Calculated properties

Within vdW-DF, GeTiO3 (P4mm) is found to have an average volume per atom of 13.9 A^3/atom.
Mg2AlInP2O10 (P21) was studied in GGA-PBEsol, where its average volume per atom equals 13.3 A^3/atom.
SnGeSi6O16 (C2) was studied in SevenNet-0 (machine-learned potential), where its average volume per atom equals 16.0 A^3/atom.
Ga2TeSe (R3m) was studied in rev-vdW-DF2, where its average volume per atom equals 27.8 A^3/atom.
Sc6AlInN8 (P2) was studied in PET-OMAD-S (machine-learned potential), where its average volume per atom equals 11.0 A^3/atom.
Y2ScAlN4 (I4/mmm) was studied in GGA-PBEsol, where its average volume per atom equals 12.4 A^3/atom.
Si5Ge3 (P-43m) was studied in Tersoff (force field), where its average volume per atom equals 21.0 A^3/atom.
MnCo (P-6m2) was studied in PET-OMat-S (machine-learned potential), where its average volume per atom equals 10.4 A^3/atom.
wurtzite CdS (P63mc) was studied in PET-OMat-S+D3(BJ) (machine-learned potential), where its average volume per atom equals 25.2 A^3/atom. As measured, it has a volume of 25.12 Å³/atom (diffraction).
InBP2 (R3m) was studied in GGA-PBE, where its average volume per atom equals 18.5 A^3/atom.
Within PET-MAD-S 1.6 (machine-learned potential), Hg2ZnTeS2 (Imm2) is found to have an average volume per atom of 26.6 A^3/atom.
ruthenium diboride (RuB2) (Pmmn) was studied in PET-OMAD-S (machine-learned potential), where its average volume per atom equals 8.8 A^3/atom. In the lab, RuB2 (Pmmn) shows a volume of 8.97 Å³/atom (diffraction).
actinium oxybromide (AcOBr) (P4/nmm) was studied in GGA-PBEsol, where its average volume per atom equals 22.5 A^3/atom. Experiment gives it a volume of 22.62 Å³/atom (diffraction).
NiFe (C2/m) was studied in CHGNet 0.3.0 (machine-learned potential), where its average volume per atom equals 11.2 A^3/atom. Measurements on NiFe (P4/mmm) find a volume of 11.49 Å³/atom (diffraction).
pyrite-type magnesium ditelluride was studied in CHGNet 0.3.0 (machine-learned potential), where its average volume per atom equals 30.2 A^3/atom. Measurements on MgTe2 (Pa-3) find a volume of 28.89 Å³/atom (diffraction).
Bi2Sb4Se2Te7 (C2/m) was studied in PBE+D3(BJ), where its average volume per atom equals 31.0 A^3/atom.
Within PET-MAD-S 1.6 (machine-learned potential), orthorhombic osmium diboride (Pmmn) is found to have an average volume per atom of 9.2 A^3/atom. As measured, it has a volume of 9.14 Å³/atom (diffraction).
Within GGA-PBEsol, RbKSn8P6O24 (R3) is found to have an average volume per atom of 15.7 A^3/atom.
Within GGA-PBEsol, Be2Zn4Te2SSe3 (Cm) is found to have an average volume per atom of 21.8 A^3/atom.
Within GGA-PBE, Li2Mg (I4/mmm) is found to have an average volume per atom of 20.0 A^3/atom.
Within GGA-PBEsol, CsNiCl3-type cesium cadmium bromide is found to have an average volume per atom of 33.7 A^3/atom. In the lab, CsCdBr3 (P63mc) shows a volume of 34.87 Å³/atom (293 K, diffraction).
BiTaO2Se2 (Pm) was studied in MACE-MPA-0 (machine-learned potential) (remark: doubtful: it relaxed to a cell whose proportions differ from the given one's by over 8%), where its average volume per atom equals 22.6 A^3/atom.
InAuS3 (Cc) was studied in GGA-PBEsol, where its average volume per atom equals 23.2 A^3/atom.
TaNb5N6 (P-6) was studied in MACE-MPA-0 (machine-learned potential), where its average volume per atom equals 11.5 A^3/atom.